We ran PET-OMat-S (machine-learned potential) on W$_{2}$SrBaO$_{6}$ (P4/mmm) and found that its K$_{0}$ is 151 GPa. We ran DFT-PBE on CsSnClIBr (P4/mmm) (1 + 1 superlattice) and found that its direction-averaged hole mass m$_{h}$ (harmonic mean) is 0.059 m_e. When rock-salt TiN is calculated with DFT-PBEsol, the formation energy from the elements is -1.93 eV atom⁻¹. Experiment gives TiN (Fm-3m) a formation enthalpy of -336 kJ/mol (NaCl type, 298 K). When Hf$_{2}$CN (P4/mmm) (superlattice with a 1 + 1 repeat) is calculated with DFT-PBE, the density of states within about 0.4 eV of the Fermi energy is 0.224 states/eV per atom. We ran DFT-PBEsol on AlInGaP3 (Pc) (2 + 2 superlattice) and found that its volume per atom is 21.9 Å³/atom. When CoMoTa$_{2}$ (Fm-3m) is calculated with DFT-PBE, the formation energy from the elements is -0.14 eV atom⁻¹. We ran DFT-HSE06 on a 2D sheet of GaSe and found that its computed electronic band gap is 2.95 eV. When a 2D sheet of Sb$_{2}$SeTe$_{2}$ (bilayer, 180° twist, Se on top of Te) is calculated with DFT-HSE06 (remark: doubtful), the E$_{vac}$ − E$_{VBM}$ is 4.56 eV. When a 2D sheet of Bi$_{2}$Se$_{3}$ (2L, parallel orientation, Se eclipsing Se) is calculated with PBE+D4, the E$_{vac}$ − E$_{VBM}$ is 5.70 eV. We ran DFT-r2SCAN on Co$_{2}$CrTiSb$_{2}$ (R3m) (remark: doubtful) and found that its density of states within about 0.4 eV of the Fermi energy is 0.401 states/eV per atom, its spin polarisation in the vicinity of the Fermi level is 81.06 % and its maximum spin magnetic moment on a single atom is 3.078 Bohr magnetons. We ran revPBE on SnSb (P6/mmm) (superlattice with a 1 + 1 repeat) and found that its computed electronic band gap is 0.00 eV. Measurements on SnSb (alloy, R-3m) find a band gap of 0 eV (metallic, no gap). When 2H-WSe$_{2}$ is calculated with GFN1-xTB (tight binding), the volume per atom is 18.9 Å³/atom. Measurements on it find a volume of 20.15 Å³/atom (diffraction). We ran DFT-PBE on CdHgSSe (R3m) and found that its formation energy from the elements is -0.41 eV atom⁻¹. When AuAgInSn (P2/m) (2 + 2 superlattice) is calculated with DFT-PBEsol, the average distance d$_{avg}$ from Sn to the 6 nearest atoms is 2.842 Å and the average distance d$_{avg}$ from In to the 6 nearest atoms is 2.835 Å. We ran rSCAN on TaNbSeSTe2 (P3m1) (1 + 1 superlattice) (remark: doubtful: the average over energy may be far from the value at the Fermi level itself, and can even change the other way) and found that its density of states within about 0.4 eV of the Fermi energy is 0.694 states/eV per atom. When Co$_{2}$Fe (P-6m2) is calculated with DFT (LDA) (remark: doubtful: it includes the strain energy of another functional's geometry), the formation energy from the elements is 0.12 eV atom⁻¹. We ran DFT-PBE on CdPbHg2Se4 (P3m1) (2 + 2 superlattice) (remark: doubtful: so small a gap may close between the k-points) and found that its computed electronic band gap is 0.02 eV. We ran PET-OMAD-S (machine-learned potential) on Ag3Au3In2 (P-6m2) and found that its G$_{H}$ is 24.32 GPa, its Hill-averaged Young's modulus is 68.01 GPa, its elastic constant C$_{11}$ is 136.2 GPa, its elastic constant C$_{12}$ is 99.03 GPa, its elastic constant C$_{13}$ is 94.32 GPa and its elastic constant C$_{33}$ is 158.1 GPa. We ran B3LYP on cubic ZrSrO$_{3}$ (Pm-3m) and found that its computed electronic band gap is 5.27 eV. We ran PET-OMat-S (machine-learned potential) on Ti4Al2BiSb (#47) (1/1 SL) and found that its formation energy from the elements is -0.18 eV atom⁻¹. We ran DFT-r2SCAN on ScVGe2 (Pmn21) (remark: doubtful: it includes the strain energy of another functional's geometry) and found that its formation energy from the elements is -0.49 eV atom⁻¹. We ran MACE-MPA-0 (machine-learned potential) on perovskite SnBaO$_{3}$ and found that its formation energy from the elements is -2.33 eV atom⁻¹. We ran r2SCAN+D3(BJ) on a 2D sheet of SnS$_{2}$ (180°-twisted bilayer, S-on-S stacking) and found that its electron affinity is 5.28 eV. When Ni$_{2}$Pd$_{2}$Pt$_{2}$CoMn (Pmmm) (superlattice with a 2 + 2 repeat) is calculated with DFT-PBE, the density of states within about 0.4 eV of the Fermi energy is 1.109 states/eV per atom, the spin polarisation in the vicinity of the Fermi level is -34.97 % and the maximum spin magnetic moment on a single atom is 3.559 Bohr magnetons. When ordered Al$_{0.5}$Ga$_{0.5}$As (P3m1) (superlattice with a 2 + 2 repeat) is calculated with GFN1-xTB (tight binding), the volume per atom is 22.8 Å³/atom. When SrCaH4 (P4/nmm) (2 + 2 superlattice) is calculated with PET-OMat-S+D3(BJ) (machine-learned potential), the K$_{0}$ is 40 GPa. We ran DFT-PBE on Ga2PSb (P-4m2) and found that its a-axis length is 4.138 Å, its unit-cell parameter c is 5.879 Å, its mass density is 4.820 g/cm^3, its mean nearest-neighbour distance is 2.496 Å and its average distance d$_{avg}$ from P to the 4 nearest atoms is 2.451 Å. We ran PBEsol+D3(BJ) on a 2D sheet of ordered InSe$_{0.5}$S$_{0.5}$ (bilayer, 180° twist, S on top of In) (remark: doubtful) and found that its electron affinity is 4.36 eV. We ran mBJ on LuYO$_{3}$ (P3m1) (superlattice with a 3 + 3 repeat) and found that its direction-averaged hole mass m$_{h}$ (harmonic mean) is 1.216 m_e. We ran SCAN on TiClF (P63/mmc) (remark: doubtful) and found that its magnetic moment per atom is 0.41 μB per atom. When a 2D sheet of ordered AlSe$_{0.5}$S$_{0.5}$ (two monolayers in the same orientation, selenium above sulfur) is calculated with PBE+D3(BJ) (remark: doubtful), the E$_{vac}$ − E$_{VBM}$ is 5.90 eV. We ran PBE+SOC on WNb (P4/nmm) (superlattice with a 4 + 4 repeat) and found that its volume per atom is 17.0 Å³/atom.